TaTi [P4/nmm] (2 + 2 superlattice) was studied in r²SCAN, where its electronic DOS in a window of about ±0.4 eV centered on the Fermi energy equals 1.617 states/eV per atom.
Within r²SCAN, HfZrTiAlN [Amm2] (1 + 1 superlattice) is found to have a formation energy of -1.06 eV atom⁻¹.
Within GGA-PBEsol, CoPd2InSb [P-6m2] is found to have an electronic DOS in a window of about ±0.4 eV centered on the Fermi energy of 0.713 states/eV per atom and a DOS spin polarization near E_F of -5.60 %.
ZrPd2Zn [P63/mmc] was studied in r²SCAN, where its volumetric mass density equals 9.029 g/cm^3, its nearest-neighbor distance averaged over all atoms equals 2.648 Å, its unit-cell parameter a equals 4.285 Å, its c equals 8.546 Å and its average distance from Zn to its 6 nearest neighbors equals 2.585 Å.
MgZrNi4 [F-43m] was studied in HLE17, where its electronic DOS in a window of about ±0.4 eV centered on the Fermi energy equals 0.605 states/eV per atom.
Y4Ru2Zn2BC [P4/mmm] (1 + 1 superlattice) was studied in HISS, where its theoretical electronic band gap equals 0.00 eV.
Within rSCAN, VCuAl [P4/nmm] is found to have an electronic DOS in a window of about ±0.4 eV centered on the Fermi energy of 0.534 states/eV per atom.
Within GGA-PBEsol, Ru3Co2Cu [P3m1] is found to have a net magnetization of 0.53 μ_B/atom.
Within HSE06, Cu2AlGaO4 [P2/m] (1 + 1 superlattice) is found to have an average electron effective mass of 0.55 m_0.
MgZnC [P4/mmm] (4 + 4 superlattice) was studied in HSE06, where its formation energy equals 0.44 eV atom⁻¹.
Within LAK, Ti2Pd3Pt3 [R-3m] (1 + 1 superlattice) (remark: doubtful: the average over energy may be far from the value at the Fermi level itself, and can even change the other way) is found to have an electronic DOS in a window of about ±0.4 eV centered on the Fermi energy of 0.614 states/eV per atom.
Within PET-OMat-S+D3(BJ) (machine-learned potential), Cu2SnS3 [Cc] is found to have a formation energy of -0.40 eV atom⁻¹. Measurements on it find a formation enthalpy of -264 kJ/mol (from its formation enthalpy from sulphides).